Crystal	Symmetry	Case	Theory	Remark	Result	measured
Al4As3N	Amm2, #38	pressurized to 4 GPa	r²SCAN	-	longest Al–X distance (X = first-shell neighbor) 2.330 Å; ΔV/V_0 -4.122 %	-
Co7Ir	P4/mmm	-	GGA-PBEsol	-	crystal density 11.26 g cm⁻³; ⟨d_NN⟩ 2.418 Å; unit cell dimension a 4.084 Å; c 5.346 Å; average distance from the Co site to its first coordination shell 2.549 Å	-
cubic GeMg2	-	constrained to the Mg2Si lattice	PET-OMat-S (machine-learned potential)	-	polycrystalline longitudinal sound velocity 5.985 km/s; aggregate shear-wave velocity V_S 3.596 km/s; Debye temperature from elastic constants 425.9 K	unstrained GeMg2 (Fm-3m): Debye temperature = 492 K (from elastic constants measured by sound velocities at 80-300 K)
AlBN2	P3m1	-	rMS-RPBEl	-	orientationally averaged effective hole mass (harmonic average) 0.774 m_e	-
Cr2N4TaW	P3, #143	-	GGA-PBEsol	-	near-Fermi-level density of states (DOS, window half-width ≈ 0.4 eV) 0.552 states/eV per atom; spin polarization near E_F -12.85 %; maximum local spin moment 1.205 μ_B; total-energy difference E − E(ordered P3m1) 5.692 meV per atom	-
FeO6Sr2W	Fm-3m, #225	FM	HSE	doubtful: the run may have ended in a false, metastable or unconverged electronic or spin state	magnetic moment per atom 0.00 μB per atom	-
C2Lu3	P-3m1, #164	constrained to the Sc3C2 lattice	HSE	-	calculated VBM–CBM gap 0.00 eV	-
Kr	Fm-3m, #225	-	r²SCAN+D3(BJ)	-	median optical excitation energy 13.59 eV	-
AuCd3Rh4	P4/mmm, #123	-	r²SCAN	-	calculated VBM–CBM gap 0.00 eV	-
Ga2LaSi2	P-3m1, #164	-	SevenNet-0 (machine-learned potential)	-	cell volume per atom 21.5 Å³/atom	-
CaCl6Hf	R-3, #148	-	DFT-LDA	-	enthalpy of formation -2.40 eV/atom	-
Cd4PbTe5	R3m, #160	-	GGA-PBEsol	-	cell volume per atom 36.3 Å³/atom	-
CoCr8	I4/mmm, #139	+1.5% (001) biaxial strain	GGA-PBEsol	-	cell volume per atom 11.3 Å³/atom	-
Ca8Rh	Fm-3m, #225	-	PET-OMat-S (machine-learned potential)	-	arithmetic mean of the Voigt and Reuss shear moduli 8.55 GPa; Hill Young's modulus E_H 22.21 GPa; elastic stiffness c11 25.06 GPa; elastic stiffness c12 15.07 GPa; elastic stiffness c44 12.25 GPa; isotropic Poisson ratio (VRH) 0.299	-
Al2Cu3Ir2Nb	P3m1, #156	-	GGA-PBEsol	-	near-Fermi-level density of states (DOS, window half-width ≈ 0.2 eV) 0.530 states/eV per atom	-
C2HI5	Pnma, #62	pressurized to 1.5 GPa	optB88-vdW	-	orientationally averaged effective hole mass (harmonic average) 1.628 m_e	-
AgHgIS	Pmma, #51	+2.4% (001) biaxial strain	r²SCAN	-	E(ε) − E(0) 2.588 meV per atom; mean in-plane normal stress in the tension-positive convention 0.621 GPa	-
Ni5Sn	R32, #155	AFM stacking of FM (10-10) layers	HSE	-	calculated VBM–CBM gap 0.00 eV	-
Rb3Se3TaTe	Cmc2_1, #36	-	WC	-	calculated VBM–CBM gap 1.91 eV	-
Pb3Sn2ZnS6	C2/m	-	PBEsol0	-	calculated direct gap E_g,dir 1.152 eV	-
C15 TaCo2	Fd-3m	-	TASK	-	near-Fermi-level density of states (DOS, window half-width ≈ 0.2 eV) 1.183 states/eV per atom; spin polarization near E_F -23.50 %; maximum local spin moment 1.728 μ_B	-
CrIrTiZn	F-43m, #216	-3% axial strain in the [001] direction	optB88-vdW	-	near-Fermi-level density of states (DOS, window half-width ≈ 0.2 eV) 0.266 states/eV per atom; mean Fermi velocity ⟨v_F⟩ 2.219 10⁵ m/s; spin polarization near E_F -63.87 %; maximum local spin moment 2.762 μ_B	-
C2H10N2O5	P2_12_12, #18	pressurized to 2 GPa	DFT-LDA	doubtful	orientationally averaged effective hole mass (harmonic average) 4.045 m_e	-
PuPt2Si2	P4/nmm	+1.5% biaxial strain in the (001) plane	DFT-LDA	not the ground state	near-Fermi-level density of states (DOS, window half-width ≈ 0.2 eV) 2.394 states/eV per atom; spin polarization near E_F 79.55 %; maximum local spin moment 5.020 μ_B	-
CoNi3	I4/mmm, #139	-	HISS	-	near-Fermi-level density of states (DOS, window half-width ≈ 0.2 eV) 0.368 states/eV per atom; spin polarization near E_F -46.12 %; maximum local spin moment 2.249 μ_B	CoNi3 (Fm-3m): ordered moment = 1.9 μB (for Co, neutron diffraction)
Co2Ni	Fd-3m, #227	-	DFT-LDA	-	near-Fermi-level density of states (DOS, window half-width ≈ 0.2 eV) 1.680 states/eV per atom; spin polarization near E_F -68.88 %; maximum local spin moment 1.663 μ_B	-
HfNiSi3	P2/m, #10	-	OFR2	doubtful: it includes the strain energy of another functional's geometry	enthalpy of formation -0.53 eV/atom	-
EuNiPb3	I4mm, #107	-	PET-OMat-S (machine-learned potential)	-	elastic stiffness c44 2.28 GPa; isotropic Poisson ratio (VRH) 0.420	-
C5NbZr4	I4/m, #87	-	r²SCAN+SOC	-	near-Fermi-level density of states (DOS, window half-width ≈ 0.2 eV) 0.197 states/eV per atom	-
BaCuZn2	Cmcm	-	TM	-	near-Fermi-level density of states (DOS, window half-width ≈ 0.2 eV) 0.505 states/eV per atom	-
Hf2LaMg3	P4/mmm, #123	-	HSE	doubtful: it relaxed to a cell whose proportions differ from the given one's by over 8%	near-Fermi-level density of states (DOS, window half-width ≈ 0.2 eV) 0.648 states/eV per atom; elastic stiffness c11 88.11 GPa; elastic stiffness c12 27.48 GPa; elastic stiffness c13 55.53 GPa; elastic stiffness c33 53.43 GPa; elastic stiffness c44 50.43 GPa	-
Hg3MgSe4	Pc, #7	+1% axial strain in the [001] direction	r²SCAN	-	unit cell dimension a 7.511 Å; unit-cell parameter b 8.617 Å; c 7.594 Å; crystal density 6.782 g cm⁻³; ⟨d_NN⟩ 2.629 Å; minimum distance from Hg to its nearest neighbors 2.669 Å	-